Computed values

| compound | symmetry | system | method | remark | computed band gap [eV] | experiment |
|---|---|---|---|---|---|---|
| Nb3CoBi intermetallic | #11 | - | HSE06 | - | 0.00 | - |
| barium gold germanide BaAuGe | #187 | - | PBEsol | - | 0.00 | - |
| iron niobium oxide FeNb2O6 | #12 | - | LDA | - | 0.00 | FeNb2O6 (columbite, Pbcn): optical gap 2.08 eV (Fe2+ to Nb5+ charge-transfer transition) |
| Y2ZrP3 | I4/mmm | (100) surface, 7.7 Å film | HSEsol+SOC | - | 0.00 | - |
| calcium lanthanum nitride CaLa4N4 | #87 | (100) slab, d_slab = 8.2 Å | PBEsol | - | 0.00 | - |
| Cs2PtBi2 intermetallic | #63 | - | GW (G0W0@r2SCAN) | - | 0.91 | - |
| Ni3AgCo2Sn2 intermetallic | #6 | - | HSE06 | - | 0.00 | - |
| magnesium lanthanum rhodium germanide MgLaRhGe2 | #119 | (100) slab, d_slab = 10.4 Å | r2SCAN+SOC | - | 0.00 | - |
| Ti2SiN | #166 | - | HISS | - | 0.00 | - |
| neptunium silicide NpSi | #63 | - | r2SCAN+SOC | - | 0.00 | - |
| TiIn2 intermetallic | #65 | (100) slab, d_slab = 6.3 Å | HSE06 | - | 0.00 | - |
| titanium vanadium manganese sulfide TiVMn2S8 | #2 | - | HSE06 | - | 0.00 | - |
| (010)-oriented monoclinic wolframite-type CuWO4 surface | - | d_slab = 11.0 Å | HSE06 | not the ground state | 2.80 | CuWO4 (P-1): optical gap 2.3 eV (from a fit that assumes an indirect gap, at room temperature, by optical absorption, on a single crystal) |
| CaMg4Ag2 intermetallic | #136 | (001) slab, d_slab = 6.8 Å | r²SCAN | - | 0.00 | - |
| SrPdSi | P213 | (001) surface, 9.7 Å film | PBEsol | - | 0.00 | - |
| molybdenum rhenium selenide MoReSe4 | #8 | - | r²SCAN | - | 0.00 | - |
| Li2TlAsSeS3 | Cm | - | HSE06 | - | 2.05 | - |
| ordered HfSe1.5Te0.5 | #6 | - | mBEEF | - | 0.17 | - |
| Y2Sc3 intermetallic | #139 | (110) slab, d_slab = 4.8 Å | AM05 | - | 0.00 | - |
| Ta5W6Mo intermetallic | #71 | (001) slab, d_slab = 20.3 Å | HSEsol | - | 0.00 | - |
| CaZnO2 | P3121 | (10-10) surface, 11.0 Å film | HSE06 | - | 3.72 | - |
| LaPdSn | Pnma | (001) surface, 4.0 Å film | r2SCAN+SOC | - | 0.00 | - |
| barium cobalt fluoride BaCo2F6 | #162 | (11-20) slab, d_slab = 10.6 Å | r2SCAN+rVV10 | - | 1.74 | - |
| LaZnPO | #129 | - | HSE06 | - | 1.48 | band gap 1.5 eV (approximate) |
| TlGeSbBr6 | #149 | - | HISS | - | 3.04 | - |
| HgZn2Te3 | I-4m2 | (100) surface, 8.8 Å film | MS1 | - | 1.29 | - |
| indium zirconium telluride In4ZrTe4 | #2 | - | HSE06 | - | 0.35 | - |
| Ca2ScTaO6 | Fm-3m | - | GW (G0W0@PBE) | - | 5.04 | - |
| Mg7Pd2Ag intermetallic | #156 | (11-20) slab, d_slab = 9.2 Å | PBEsol | - | 0.00 | - |
| ordered AgBr0.5I0.5 | #186 | - | LDA (VWN) | - | 0.88 | - |
| SrMgAg intermetallic | #62 | (100) slab, d_slab = 7.7 Å | HSE06 | - | 0.00 | - |
| Sc3Pt2Ga3 intermetallic | - | (10-10) film, roughly 12 angstroms thick, using the ordered phase's crystallographic axes, outermost platinum atoms replaced by nickel | BEEF-vdW | - | 0.00 | - |